Computed values

[PBEsol] GeS, ultrathin sheet: electron affinity = 3.3 eV
[MACE-MPA-0+D3(BJ) (machine-learned potential)] Ga2TeSe (P-6m2): shear modulus (Hill average) = 19.03 GPa, Young's modulus (Hill average) = 48.06 GPa, elastic constant C11 = 75.04 GPa, elastic constant C12 = 23.55 GPa, elastic constant C13 = 16.67 GPa, elastic constant C33 = 48.68 GPa
[HSE06@PBE] HgZn3S4 (P-4m2): calculated band gap = 2.3 eV
[PBE+D3(BJ)] Hf4SSe7 (Cm), +2.4% (100) biaxial strain, out-of-plane dimension fixed: hole mass (harmonic mean over directions) = 0.472 m_e, energy relative to the unstrained cell = 10.71 meV/atom, mean in-plane stress, positive in tension = 3.202 GPa
[LDA] MoReSe4 (P-6m2), at 1.5 GPa: density of states within about 0.2 eV of the Fermi level = 0.569 states/eV per atom
[PBEsol] WGeSi (Cm), +2.4% uniaxial strain along [100]: longest distance from Ge to its first shell of neighbours = 2.784 Å, mean transverse strain = -0.387 %
[LDA] InGa4As5 (Imm2): volume = 23 Å³/atom
[PBEsol] Ge5Si (Imm2): calculated band gap = 0.3 eV
[PBE] FeCoPtNi (Pmmm): density of states within about 0.2 eV of the Fermi level = 0.686 states/eV per atom, mean Fermi velocity = 3.797 10⁵ m/s, spin polarisation near the Fermi level = -39.63 %, largest spin moment on one atom = 2.844 μB
[r2SCAN] HfNbCN (P3m1) (remark: doubtful: it includes the strain energy of another functional's geometry): formation energy = -1.3 eV/atom
[GFN1-xTB (tight binding)] face-centered cubic Cu: shear modulus (Hill average) = 17.60 GPa, Young's modulus (Hill average) = 48.85 GPa, elastic constant C11 = 86.32 GPa, elastic constant C12 = 65.28 GPa, elastic constant C44 = 24.85 GPa [experimental value: shear modulus 45.5 GPa (polycrystal, 293 K), Young's modulus 123 GPa (fcc), C11 168.4 GPa (single crystal, 300 K, adiabatic), C12 121.4 GPa (cubic, single crystal, 298 K), C44 75 GPa (single crystal, 300 K)]
[PET-OMat-S (machine-learned potential)] YAlO3 (R-3c), +1.5% isotropic strain within the (0001) plane: energy relative to the unstrained cell = 6.707 meV/atom, mean in-plane stress, positive in tension = 6.785 GPa
[PBE] Co9Mn5 (P3m1) (remark: doubtful): density of states within about 0.4 eV of the Fermi level = 1.350 states/eV per atom, spin polarisation near the Fermi level = -3.84 %, largest spin moment on one atom = 1.623 μB
[PBE] InGa2SbAs2 (P3m1): volume = 28 Å³/atom
[PET-MAD-S 1.6 (machine-learned potential)] CoNiSi4 (R-3m), uniaxial strain ε = -1.6% along [0001]: volume = 13 Å³/atom
[SevenNet-l3i5 (machine-learned potential)] Ga3Al2As4Sb (R3m): volume = 25 Å³/atom
[PBEsol] FeSi (Fm-3m) (remark: not the ground state): magnetic moment = 0.6 μB/atom [experimental value: FeSi (phase not stated): saturation moment per atom 0.1 μB (5 K, disordered alloy, per Fe atom, magnetisation measurements)]
[GW (G0W0@PBE)] TiO2 (P42/nmc), same cell size and shape as HfO2: calculated smallest direct gap = 3.245 eV [experimental value: unstrained TiO2 (anatase, I41/amd): smallest direct gap 3.98 eV (experiment quoted from earlier work)]
[PBE] Ta2O5 (Cmmm): formation energy = -2.9 eV/atom [experimental value: Ta2O5 (phase not stated): formation enthalpy -2090 kJ/mol, or -3.09 eV/atom (298 K)]
[SevenNet-l3i5 (machine-learned potential)] SrZrCo4Ge4 (C2/m): formation energy = -0.5 eV/atom
[PBEsol] PbHg3SeTe3 (P4/mmm): volume = 28 Å³/atom
[PBE] PtFeCo3Ni3 (P4mm): density of states within about 0.2 eV of the Fermi level = 1.137 states/eV per atom, spin polarisation near the Fermi level = -65.61 %, largest spin moment on one atom = 2.728 μB
[r2SCAN+D3(BJ)] InBAsSb (R3m): formation energy = 0.1 eV/atom
[PBEsol] ScTiC2 (R-3m), uniaxial strain ε = -1% along [0001]: volume = 11 Å³/atom
[r2SCAN] Co3Pt3Al2 (Fmmm), spins antiparallel between neighbouring (001) planes: magnetic moment = 0.0 μB/atom
[PBEsol] KAlHf2O6 (P4/mmm) (remark: doubtful: the gap is so narrow that the bands may be crossed or inverted): calculated band gap = 0.1 eV
[WC] IrSi (Pm-3m), same cell size and shape as CoSi: density of states within about 0.2 eV of the Fermi level = 0.897 states/eV per atom
[Tersoff (force field)] Ge3Si13 (Pm), -0.75% isotropic strain within the (001) plane: volume = 20 Å³/atom
[r2SCAN+rVV10] Sn2GeSiO8 (Pm), +1.5% isotropic strain within the (001) plane: hole mass (harmonic mean over directions) = 1.613 m_e
[r2SCAN] TiTaSi2 (Pm), at 7.5 GPa: lattice constant a = 4.414 Å, lattice constant b = 7.451 Å, lattice constant c = 7.025 Å, density = 8.194 g/cm³, mean distance to the nearest neighbour = 2.543 Å, shortest distance from Si to its first shell of neighbours = 2.523 Å
[HSE06] Al4Se3S (P3m1): calculated band gap = 1.9 eV
[PBE+D3(BJ)] HfSnS3Se (P3m1): density = 5.713 g/cm³, mean distance to the nearest neighbour = 2.586 Å, lattice constant a = 3.673 Å, lattice constant c = 11.75 Å, mean distance from the Hf site to its 6 nearest neighbours = 2.557 Å